Computed values

* NaH [Fm-3m]: CHGNet 0.3.0 (machine-learned potential) (remark: without LO-TO splitting) highest Γ-point phonon frequency 335 cm^-1 [experimental value: highest zone-centre phonon = 500.3 cm⁻¹ (powder, zone-centre TO phonon)]
* Li3Zn [Fm-3m]: PBEsol (remark: without LO-TO splitting) highest Γ-point phonon frequency 380 cm^-1
* TiTaAg2 [#123]: PET-OMat-S (machine-learned potential) (remark: without LO-TO splitting) highest Γ-point phonon frequency 205 cm^-1
* Li2CdMn3O8 [#166]: MACE-MPA-0 (machine-learned potential) (remark: without LO-TO splitting) highest Γ-point phonon frequency 605 cm^-1
* TaCu [P4/nmm]: PBE (remark: without LO-TO splitting) highest Γ-point phonon frequency 194 cm^-1
* Pb3SnTi2O9 [#25]: SevenNet-l3i5 (machine-learned potential) (remark: without LO-TO splitting) highest Γ-point phonon frequency 768 cm^-1
* GaAlSb2 [#156]: PBE (remark: without LO-TO splitting) highest Γ-point phonon frequency 306 cm^-1
* GeSi7 [#215], -2.25% biaxial strain in (001), no Poisson relaxation: GFN1-xTB (tight binding) (remark: without LO-TO splitting) highest Γ-point phonon frequency 477 cm^-1
* IrNiSi2 [#99]: PET-OMat-S (machine-learned potential) (remark: without LO-TO splitting) highest Γ-point phonon frequency 394 cm^-1
* Mg2ZnO3 [#71], -2% biaxial strain parallel to (010): PBE (remark: without LO-TO splitting) highest Γ-point phonon frequency 509 cm^-1
* CaGa2 [#194], +1% biaxial strain parallel to (0001): PET-OMat-S (machine-learned potential) (remark: without LO-TO splitting) highest Γ-point phonon frequency 223 cm^-1
* K2Nb2O3Se3 [#160]: SevenNet-l3i5 (machine-learned potential) (remark: without LO-TO splitting) highest Γ-point phonon frequency 412 cm^-1
* AlN [P63/mmc], -0.75% uniaxial strain along [11-20]: PET-MAD-S 1.6 (machine-learned potential) (remark: without LO-TO splitting) highest Γ-point phonon frequency 781 cm^-1 [experimental value: AlN (F-43m): highest zone-centre phonon = 646 cm⁻¹ (film, infrared spectroscopic ellipsometry)]
* C3Si [#115], +2% biaxial strain parallel to (001): PBEsol (remark: without LO-TO splitting) highest Γ-point phonon frequency 1030 cm^-1
* AlCo [R-3m]: SevenNet-0 (machine-learned potential) (remark: without LO-TO splitting) highest Γ-point phonon frequency 363 cm^-1
* Cu2In2Bi [#156]: PET-OMat-S (machine-learned potential) (remark: without LO-TO splitting) highest Γ-point phonon frequency 155 cm^-1
* B1 sodium chloride: PBE+D3 (remark: without LO-TO splitting) highest Γ-point phonon frequency 156 cm^-1 [experimental value: NaCl (Fm-3m): highest zone-centre phonon = 164 cm⁻¹ (film, far-infrared transmission)]
* wurtzite boron phosphide [#186]: WC (remark: without LO-TO splitting) highest Γ-point phonon frequency 820 cm^-1 [experimental value: BP (zinc blende, F-43m): highest zone-centre phonon = 794 cm⁻¹ (300 K, Raman scattering)]
* CdSnPBi [#160], constrained to the CdSnPSb lattice: PET-OMat-S (machine-learned potential) (remark: without LO-TO splitting) highest Γ-point phonon frequency 300 cm^-1
* hcp osmium: LDA (remark: without LO-TO splitting) highest Γ-point phonon frequency 225 cm^-1
* HfZr3S4O4 [#65]: MACE-MPA-0 (machine-learned potential) (remark: without LO-TO splitting) highest Γ-point phonon frequency 620 cm^-1
* PbGeSi4 [#44]: PET-MAD-S 1.6 (machine-learned potential) (remark: without LO-TO splitting) highest Γ-point phonon frequency 466 cm^-1
* fluorite-type cobalt disilicide [#225], -1% biaxial strain parallel to (001): RPBE (remark: without LO-TO splitting) highest Γ-point phonon frequency 331 cm^-1
* zirconium diselenide (ZrSe2) [#164], +1% [1-100] uniaxial strain: GFN1-xTB (tight binding) (remark: doubtful: it relaxed to a cell whose proportions differ from the given one's by over 8%; without LO-TO splitting) highest Γ-point phonon frequency 185 cm^-1
* ReO3-type tungsten trioxide, +2.4% biaxial strain parallel to (001): PBEsol (remark: without LO-TO splitting) highest Γ-point phonon frequency 573 cm^-1
* HfNI, sheet, -1% biaxial strain in its plane: PBEsol (remark: without LO-TO splitting) highest Γ-point phonon frequency 634 cm^-1
* Cd3SSeTe [#156]: PBEsol (remark: without LO-TO splitting) highest Γ-point phonon frequency 269 cm^-1
* tellurium-I, pressurized to 4 GPa: PBE+D3 (remark: without LO-TO splitting) highest Γ-point phonon frequency 130 cm^-1 [experimental value: Te (hexagonal (trigonal) tellurium, P3121) at ambient pressure: highest zone-centre phonon = 141.1 cm⁻¹ (Raman)]
* L12 trititanium aluminide: MACE-MPA-0 (machine-learned potential) (remark: without LO-TO splitting) highest Γ-point phonon frequency 224 cm^-1
* TaTe2, sheet: r2SCAN (remark: without LO-TO splitting) highest Γ-point phonon frequency 208 cm^-1
* β-gallium telluride: LDA (remark: without LO-TO splitting) highest Γ-point phonon frequency 292 cm^-1 [experimental value: GaTe (P63/mmc): highest zone-centre phonon = 287.1 cm⁻¹ (film, micro-Raman)]
* germanium selenide (GeSe), nanosheet, in-plane εxx = εyy = +1.5%: PBE (remark: without LO-TO splitting) highest Γ-point phonon frequency 231 cm^-1